cadmium cobalt oxide CdCoO2 (Pmc21, no. 26), AFM, alternating (100) planes by PBE (remark: doubtful: it includes the strain energy of another functional's geometry) → energy relative to the ferromagnetically initialized state -65.30 meV per Co atom
AlBC2Na2 (P-6m2, no. 187) by PBEsol → density 2.391 g/cm³, c-axis lattice parameter 8.662 angstrom
tungsten niobium oxide WNbO4 (Cmmm, no. 65), +4.5% (001) biaxial strain by PBEsol → lowest zone-centre optic mode frequency (negative when imaginary) 154.2 cm-1
TiNbRu2 (P4/mmm), +2% biaxial strain in the (001) plane, other dimensions held by WC → N(E) within ~0.2 eV of EF 0.957 states/eV per atom, ⟨vF⟩ 3.272 10⁵ m/s
Sn3PtS7Se (R3m), +1% uniaxial strain along [0001], other dimensions held by PBEsol (remark: without LO-TO splitting) → highest Γ-point phonon frequency 334 cm-1
iron cobalt boride Fe3CoB4 (C222, no. 21) by PBE (remark: doubtful: it includes the strain energy of another functional's geometry) → E_f -0.34 eV/atom
ordered Ge0.2Si0.8C (P3m1, no. 156) by GFN1-xTB (tight binding) → average electron effective mass 0.83 m_0
niobium molybdenum nitride NbMoN2 (P-3m1, no. 164), +3% (0001) biaxial strain by PBEsol → (0001) out-of-plane strain -1.938 %
2H-SiC (P63mc) by GW (G0W0@PBE) → theoretical band-gap energy 3.14 eV; vs measured: band gap = 3.2 eV (2H)
hcp Ru by LDA → N(E) within ~0.2 eV of EF 0.747 states/eV per atom, ⟨vF⟩ 7.164 10⁵ m/s
L10 FePt by PET-OMat-S (machine-learned potential) → E − E(CsCl-type) -172.6 meV per atom
gallium aluminum nitride Ga2AlN3 (Cm, no. 8) by PBEsol → cell length a 16.40 angstrom, b-axis lattice constant 3.158 angstrom, c-axis lattice parameter 5.126 angstrom, density 5.215 g/cm³, mean nearest-neighbor separation 1.915 angstrom, angle β between the conventional lattice vectors a and c 90.03 deg
CGe3Si (R3m, no. 160), under uniaxial strain of -3% in the [0001] direction by PBEsol → cell length a 3.697 angstrom, c-axis lattice parameter 44.25 angstrom, density 4.908 g/cm³, mean nearest-neighbor separation 2.148 angstrom, smallest first-neighbour distance of germanium 1.960 angstrom, maximum distance from Ge to its first-shell neighbors 2.394 angstrom
ordered Sn0.5Ge1.5SiSb4 (Pm, no. 6) by LDA → N(E) within ~0.4 eV of EF 0.300 states/eV per atom
ordered Sc0.25Al0.75N (Cm, no. 8), Cm configuration, 46% heteroatomic pairs by PBEsol (remark: doubtful: it includes the strain energy of another functional's geometry) → total energy minus that of the Cm configuration in which 42% of pairs are unlike -9.942 meV per atom
W3Mo2N5 (Amm2) by PET-OMat-S (machine-learned potential) → lowest zone-centre optic mode frequency (negative when imaginary) 56.79 cm-1
Ni2In-type Cu2In by revPBE → E_f 0.10 eV/atom; vs measured: formation enthalpy = -24 kJ/mol (η)
ordered Nb0.8Ta0.2N (I4/mmm, no. 139) by PBE → density 9.543 g/cm³, mean nearest-neighbor separation 2.186 angstrom, cell length a 3.116 angstrom, c-axis lattice parameter 22.32 angstrom, mean bond length between the Ta site and its 6 nearest neighbours 2.179 angstrom
ordered Hf0.5Zr0.5Se2, 2D sheet, uniaxial strain εxx = -3%, x ∥ shortest lattice vector by LDA → CBM depth below vacuum 5.43 eV
Ge2SeTe, sheet, +2% uniaxial strain in its plane, at right angles to a shortest lattice vector by rev-vdW-DF2 → mh* (harmonic average over directions) 0.145 m_0, strain energy Es 1.178 meV per atom, σ2D (uniaxial, tensile positive) 0.830 N/m
CO4Si (F-43m, no. 216) by mBJ (remark: doubtful) → mh* (harmonic average over directions) 1.832 m_0
barium aluminum hafnium oxide BaAl2HfO6 (P4/mmm, no. 123) by LDA → theoretical minimum vertical band gap 2.476 eV
YGa3O6 (R3), -3% biaxial strain in the (0001) plane by PBE (remark: doubtful) → strain energy Es 24.35 meV per atom, mh* (harmonic average over directions) 4.481 m_0
TaMn2 intermetallic (P63/mmc, no. 194) by LDA → N(E) within ~0.4 eV of EF 1.394 states/eV per atom, maximum spin magnetic moment on a single atom 0.000 μ_B
zirconium niobium carbide ZrNb2C3 (P-3m1, no. 164) by r2SCAN → theoretical band-gap energy 0.00 eV
ordered Sn0.25Ge0.75 (P-4m2, no. 115), -1% (100) biaxial strain by LDA → theoretical band-gap energy 0.00 eV
In2SiGeO7 (Cm) by MS2 → theoretical minimum vertical band gap 2.863 eV
Al3As3Ga2N2 (R3m, no. 160) by PET-MAD-S 1.6 (machine-learned potential) → VRH shear modulus G 47.61 GPa, Young's modulus E in the Hill approximation 122.4 GPa, C11 148.2 GPa, C12 63.61 GPa, C13 54.99 GPa, C33 218.6 GPa
RuFe2Pt intermetallic (P4/mmm, no. 123), under uniaxial strain of -0.8% in the [110] direction by PBEsol → net spin moment 0.00 μB/atom
ordered Al0.5In1.5O3 (R-3, no. 148) by r2SCAN → cell length a 5.304 angstrom, c-axis lattice parameter 28.84 angstrom, density 6.628 g/cm³, mean nearest-neighbor separation 2.031 angstrom
yttrium ruthenium silicide YRu3Si2 (P6/mmm, no. 191) by PBE → N(E) within ~0.2 eV of EF 0.916 states/eV per atom
platinum antimonide PtSb (Fm-3m, no. 225) by PET-MAD-S 1.6 (machine-learned potential) → E_f -0.23 eV/atom; vs measured: PtSb (P63/mmc): formation enthalpy = -105 kJ/mol, or -0.545 eV/atom (298.15 K, direct synthesis calorimetry)